With r²SCAN+rVV10, we obtain for VPSe3 (space group P312) a calculated band gap of 0.79 eV.
Calculations on CsFeF4 (space group I4_1/a) with DFT-r2SCAN yield a formation energy of -2.74 eV per atom.
With DFT-r2SCAN, we obtain for baddeleyite-type TiO2 (space group P21/c) a density of 4.57 g/cm³, an energy above competing phases of 41 meV/atom and a cohesive energy of 6.74 eV/atom. Experiment gives it a density of 4.72 g/cm³ (akaogiite). Experiment gives TiO2 (rutile, P42/mnm) a cohesive energy of 6.6 eV per atom.
Calculations on B2 LaAg with DFT-r2SCAN yield a density of 7.37 g/cm³, an energy above competing phases of 8 meV/atom, a cohesive energy of 3.66 eV/atom and a states at Fermi level of 0.75 per eV per atom.
Calculations on Fe2MnGe (space group Fm-3m) with DFT-PBE yield a largest atomic moment of 2.54 μB, a magnetisation of 0.00 T, a size of the spin polarisation at Fermi level of 0.0 % and a lead of parallel spins over the best other order of -14 meV per magnetic atom. Measurements on Fe2MnGe (hexagonal DO19, P63/mmc) find a saturation moment per atom of 1.212 μB (5 K, vibrating sample magnetometry).
With r²SCAN+U, we obtain for BaMoF4 (space group I4/mcm) a volume of 18.2 Å³ per atom.
With r²SCAN+rVV10, we obtain for AcGeN (space group P2_1/c) a volume of 21.5 Å³ per atom.
Calculations on PbLuAgF6 (space group P-62c) with PBE0 yield a calculated band gap of 6.33 eV.